Q: What does r²SCAN give for Cu2Pt [P2_1/m]?
A: The average volume per atom is 13.0 A^3/atom.

Q: What does PET-MAD-S 1.6 (machine-learned potential) give for TaMoCN [P3m1]?
A: The average volume per atom is 10.9 A^3/atom.

Task: estimate the GGA-PBE result for ferroelectric LiTaO3 [R3c].
Answer: average volume per atom 10.9 A^3/atom
When LiTaO3 (R3c) is measured, the volume is 10.56 Å³/atom (diffraction).

Task: estimate the MACE-MPA-0 (machine-learned potential) result for titanium [Cmcm].
Answer: average volume per atom 17.3 A^3/atom
Experiment gives Ti (P63/mmc) a volume of 17.66 Å³/atom (diffraction).

Task: estimate the revPBE+D3(BJ) result for sulfur [P3_221].
Answer: average volume per atom 22.1 A^3/atom
Experimentally, S (Fddd) has a volume of 26.15 Å³/atom (293 K, diffraction).

Q: What does MACE-MPA-0 (machine-learned potential) give for Ga3P2N [Cmc2_1]?
A: The average volume per atom is 17.3 A^3/atom.

Q: What does LDA give for Zn3Hg2S4Se [Imm2]?
A: The average volume per atom is 21.5 A^3/atom.

Q: What does MACE-MPA-0 (machine-learned potential) give for AuAgAl6 [P4/mmm]?
A: The average volume per atom is 16.5 A^3/atom.

Q: What does GGA-PBEsol give for Al2RuN3 [Pmmn]?
A: The average volume per atom is 8.8 A^3/atom.

Task: estimate the SevenNet-0 (machine-learned potential) result for BeSnP2 [I-42d].
Answer: average volume per atom 20.1 A^3/atom

Task: estimate the MACE-MPA-0 (machine-learned potential) result for MnKP [P4/nmm] (remark: not the ground state).
Answer: average volume per atom 25.7 A^3/atom
In experiments on it, the volume is 23.36 Å³/atom (diffraction).

Q: What does PET-MAD-S 1.6 (machine-learned potential) give for GeSc2Se2Te2 [Imm2]?
A: The average volume per atom is 26.8 A^3/atom.

Q: What does GGA-PBE give for AlInPSb [Pm]?
A: The average volume per atom is 28.6 A^3/atom.

Q: What does PET-MAD-S 1.6 (machine-learned potential) give for ordered NaIn0.5Al0.5 [I-4m2]?
A: The average volume per atom is 22.5 A^3/atom.

Task: estimate the SevenNet-l3i5 (machine-learned potential) result for FePtNi2 [Pmmm].
Answer: average volume per atom 12.4 A^3/atom

Q: What does LDA give for zinc silicon nitride [R3m]?
A: The average volume per atom is 10.2 A^3/atom.